First-principles data

According to optB88-vdW, TiCu2Al (Fm-3m) has a V/N of 14 Å^3/atom. In experiments on TiCu2Al (Fm-3m), the volume is 13.66 Å³/atom (diffraction). At the LAK level, tetragonal perovskite TiPbO$_{3}$ (-2% biaxial strain in the (001) plane) shows a V/N of 14 Å^3/atom. Experiment gives unstrained TiPbO3 (P4mm) a volume of 12.63 Å³/atom (diffraction). At the PBE level, cubic diamond (C) (-2% biaxial strain in the (001) plane) shows a V/N of 6 Å^3/atom. Experiment gives unstrained C (Fd-3m) a volume of 5.67 Å³/atom (283 K, diffraction). According to r2SCAN+D3(BJ), SiC (Cmmm, no. 65) has a V/N of 14 Å^3/atom. Experimentally, SiC (R3m) has a volume of 10.36 Å³/atom (diffraction).